First-principles data

Mo3B2 in P4/mbm was studied in HSE06, where its near-Fermi-level density of states (DOS, window half-width ≈ 0.2 eV) equals 0.383 states/eV per atom. ZrMoN2 in R-3m, no. 166 was studied in MACE-MPA-0 (machine-learned potential), where its formation energy per atom equals -0.90 eV/atom. In2BiTe in P4/mmm (on the lattice of In2BiSe) was studied in HISS, where its near-Fermi-level density of states (DOS, window half-width ≈ 0.2 eV) equals 0.261 states/eV per atom and its mean magnitude of the group velocity on the Fermi surface equals 12.30 10⁵ m/s. Pb2HgSnTeSe3 in Pm, no. 6 (at 6 GPa) was studied in SCAN, where its near-Fermi-level density of states (DOS, window half-width ≈ 0.2 eV) equals 0.191 states/eV per atom. Within PBEsol, LaO2 in Fm-3m (remark: doubtful: the cell is unstable against strain in DFT) is found to have a bulk modulus K of 125 GPa. Sc6Ru3Pt2 in Immm, no. 71 was studied in TM (remark: doubtful: it includes the strain energy of another functional's geometry), where its formation energy per atom equals -0.67 eV/atom. La4RhAu2In in R-3m (at 4.5 GPa) was studied in PBEsol, where its computed band gap equals 0.00 eV. chalcopyrite AgGaS2 in I-42d (+2% uniaxial strain along [100]) was studied in MACE-MPA-0+D3(BJ) (machine-learned potential), where its cell volume per atom equals 21.3 Å^3/atom. When unstrained AgGaS2 (I-42d) is measured, the volume is 21.15 Å³/atom (diffraction). Within PBEsol+DMFT, Sc2TiN3 in Cmmm is found to have a largest persistent d-electron local moment in the paramagnet of 0.093 Bohr magnetons, a largest unscreened (instantaneous) d-shell local moment of 1.383 Bohr magnetons and a m*/m_band of 1.139. Within MS1, KFeF6 in R-3 is found to have a computed band gap of 1.95 eV. NbGe in Immm, no. 71 (-0.75% uniaxial strain along [100]) was studied in PBEsol+DMFT, where its largest persistent d-electron local moment in the paramagnet equals 0.081 Bohr magnetons, its largest unscreened (instantaneous) d-shell local moment equals 1.741 Bohr magnetons and its m*/m_band equals 1.105. TaGeW2Si2 in Amm2, no. 38 (at 15 GPa) was studied in PBEsol, where its near-Fermi-level density of states (DOS, window half-width ≈ 0.2 eV) equals 0.552 states/eV per atom.